Calculated properties

Formula  Space group  System  Theory  Remark  Result  lab value
ordered Mg0.2Cd0.8Se0.2S0.8  I-4  -  r²SCAN+D4  doubtful: it includes the strain energy of another functional's geometry  excess enthalpy over a mechanical mixture of I-4 MgCd4S5 and I-4 MgCd4Se5 -2.485 meV atom⁻¹  -
B-type yttrium oxide  -  -  HSE06 hybrid DFT  -  theoretical band gap 5.61 eV  Y2O3 (bixbyite, Ia-3): band gap 5.5 eV
tungsten vanadium nitride (W3VN4)  Pm  -  HSE06 hybrid DFT  doubtful: it includes the strain energy of another functional's geometry  enthalpy of formation -0.27 eV/atom  -
CoRhAs2  Pmn21  -  DFT-LDA  -  atomic volume 14.0 Å³/atom  -
Sr-Ag compound SrAg5  F-43m  at the lattice parameters of LaAg5  SCAN  -  theoretical band gap 0.00 eV  -
Rh-Cu compound RhCu5  R32  -  DFT (PBEsol)  -  softest optical mode frequency at q = 0 (negative if unstable) 106.3 cm-1; phonon-limited basal-plane resistivity at 300 K 5.931 μΩ-cm; c-axis electron-phonon resistivity at 300 K 8.507 μΩ-cm; λep 0.131; 300 K electron mean free path 17.04 nm  -
Mg2Y  I4/mmm  -  optB88-vdW  -  mean density of states in a window of roughly ±0.2 eV centred on EF 0.913 states/eV per atom; average band velocity magnitude at EF 4.241 10⁵ m/s; Voigt–Reuss–Hill shear modulus 22.93 GPa; polycrystalline Young's modulus (Hill) 56.88 GPa; c11 61.39 GPa; c12 19.90 GPa  -
Zr-Ti-Nb compound Zr2TiNb6  Fmmm  -  r2SCAN meta-GGA  -  unit-cell parameter a 4.739 Å; cell parameter along the b axis 10.13 Å; length of lattice vector c 14.28 Å; crystallographic density Dx 7.632 g/cm³; mean nearest-neighbour (NN) spacing 2.815 Å; minimum distance from Ti to its nearest neighbors 2.963 Å  -
Ba3Tl2O5Se  P4/mmm  -  WC  doubtful: it includes the strain energy of another functional's geometry  enthalpy of formation -1.68 eV/atom  -
YCu2Ga3  P6/mmm  -  r2SCAN meta-GGA  -  electrical resistivity at 300 K 16.5 μΩ-cm  -
Cs2GeF2Cl4  I4/mmm  -  DFT (PBEsol)  -  enthalpy of formation -1.92 eV/atom  -
zinc-blende gallium nitride  -  +3% (110) biaxial strain  r2SCAN meta-GGA  -  theoretical band gap 1.61 eV  unstrained GaN (zincblende, F-43m): band gap 3.3 eV (0 K, direct)
ordered In0.6Al0.4As0.8Sb0.2  R3m  -  r2SCAN meta-GGA  -  crystallographic density Dx 4.968 g/cm³; mean nearest-neighbour (NN) spacing 2.563 Å; unit-cell parameter a 4.254 Å; length of lattice vector c 52.44 Å; average nearest-neighbor distance at the 4-coordinate In site 2.668 Å  -
W-Pd-In compound WPd3In2  P4/mmm  -  SCAN+rVV10  -  mean density of states in a window of roughly ±0.2 eV centred on EF 0.511 states/eV per atom  -
CsYTl2I6  R3  -  r2SCAN meta-GGA  -  mean clamped-ion dielectric constant 3.714; mean long-wavelength refractive index 1.927; double refraction (ne − no) -0.022  -
Mo-Ir-Rh compound Mo2IrRh  P4/mmm  -  r2SCAN meta-GGA  without LO-TO splitting  highest-frequency Γ mode without LO–TO splitting 202 cm-1  -
Mn-Co-Zn compound MnCoZn4  P4/mmm  -  DFT (PBEsol)  -  polycrystalline transverse sound velocity 2.504 km s⁻¹; Debye temperature ΘD from the average sound velocity 359.1 K  -
rock-salt CaTe  Fm-3m  -1.2% biaxial strain in the (001) plane  DFT (PBEsol)  -  strain-induced change in total energy 3.170 meV atom⁻¹; average in-plane stress (σxx + σyy)/2 (tensile > 0) -1.344 GPa  -
copper mercury lead sulfide (Cu2HgPbS4)  I-42m  -1% (001) biaxial strain  r²SCAN+rVV10  -  mean density of states in a window of roughly ±0.2 eV centred on EF 0.235 states/eV per atom; strain-induced change in total energy 0.777 meV atom⁻¹; average in-plane stress (σxx + σyy)/2 (tensile > 0) -0.580 GPa  -
SiS2 (silicon disulfide)  Pnnm  -  TM  -  atomic volume 16.6 Å³/atom  SiS2 (I-42d): volume 21.34 Å³/atom (diffraction)
LiZn2AlS4  I-42m  -  DFT (PBEsol)  without LO-TO splitting  highest-frequency Γ mode without LO–TO splitting 434 cm-1  -
francium rubidium bismuth fluoride (Fr2RbBiF6)  Fm-3m  -  HSE12  -  electron band mass 1.26 m_0  -
ordered Zr2.5Ti0.5Sn  I4/mmm  sheared by +1.5% between the [001] and [110] axes  TM  -  mean density of states in a window of roughly ±0.2 eV centred on EF 1.226 states/eV per atom; strain-induced change in total energy 0.992 meV atom⁻¹; shear stress σs 1.237 GPa  -
AcOH  R-3m  -  HSE06 hybrid DFT  -  theoretical band gap 4.40 eV  -